First-principles data

| Crystal | Space group | measured | Method | Remark | Bulk modulus K [GPa] |
|---|---|---|---|---|---|
| intermetallic Nb₅W₄Mo | P4/mmm | - | r²SCAN | - | 238 |
| intermetallic Hf₄Ni₃ | P6/mmm | - | PBEsol | - | 155 |
| intermetallic ZrAgSn | Pnma | - | PET-OMAD-S (machine-learned potential) | - | 107 |
| LiH | Fm-3m | bulk modulus = 35.3 GPa (polycrystal, 298 K, isothermal, 6Li isotope, Born-Mayer fit, static compression) | PBEsol | - | 37 |
| AgAlTe2 | I-42d | - | LDA | - | 58 |
| ScAl3N4 | P-43m | - | HSE06 | - | 192 |
| intermetallic Pt₆Cu₃AlIn₂ | C2/m | - | PET-OMat-S (machine-learned potential) | - | 173 |
| GeTeF₆ | R3̄ | - | PBEsol | - | 58 |
| LuFeSi | Cmcm | - | r²SCAN | doubtful: it relaxed to a cell whose proportions differ from the given one's by over 8% | 98 |
| SrZrSeO₆ | P312 | - | PET-OMat-S (machine-learned potential) | - | 90 |
| BaAgPb6 | P4/mmm | - | PET-MAD-S 1.6 (machine-learned potential) | - | 39 |
| InAl3As3Bi | Amm2 | - | SevenNet-l3i5 (machine-learned potential) | - | 50 |
| 1T-MnTe2 | P-3m1 | MnTe2 (pyrite, Pa-3): bulk modulus = 32.4 GPa | LDA | - | 46 |
| Pd8Cu | I4/mmm | - | GFN1-xTB (tight binding) | - | 141 |
| indium aluminum chloride InAlCl₆ | C2 | - | r²SCAN+D3(BJ) | - | 20 |
| HfZrN2O | I4mm | - | SevenNet-0+D3(BJ) (machine-learned potential) | - | 133 |
| hafnium gallium sulfide Hf₄GaS₈ | F4̄3m | - | BLYP | - | 37 |
| Si3O4 | P21/c | - | r²SCAN+rVV10 | - | 161 |
| Ca₃SiO₅ | I4/mcm | - | MACE-MPA-0 (machine-learned potential) | - | 95 |
| C40 NbSi₂ | P6₂22 | bulk modulus = 191.5 GPa (single crystal, resonant ultrasound spectroscopy) | PBEsol | - | 188 |
| Co5AgCu | I4mm | - | PET-OMat-S (machine-learned potential) | - | 156 |
| intermetallic Cu₅RuAl₆ | Cmmm | - | HSE06 | - | 137 |
| LaCdPO | R3̄m | - | PBEsol | - | 89 |
| Lu₂S₂Te | P3̄m1 | - | r²SCAN | - | 70 |
| ScSH | P6̄m2 | - | r²SCAN | - | 112 |
| zirconium titanium bismuth antimonide Zr₂Ti₂BiSb | I4mm | - | PBEsol | - | 120 |
| Cs2NaGaBr6 | Fm-3m | - | BEEF-vdW | - | 16 |
| intermetallic Ni₃Au | P6₃/mmc | - | PBEsol | - | 208 |
| palladium lead antimonide Pd₇PbSb₂ | Fmmm | - | PET-OMat-S (machine-learned potential) | - | 118 |
| rhombohedral LaAlO₃ | R3̄c | bulk modulus = 177 GPa (rhombohedral perovskite, XRD) | r²SCAN | - | 202 |
| intermetallic TaVIr₆ | P6̄m2 | - | MACE-MPA-0 (machine-learned potential) | - | 352 |
| Au₃NbSeTe₃ | R3m | - | r²SCAN | - | 32 |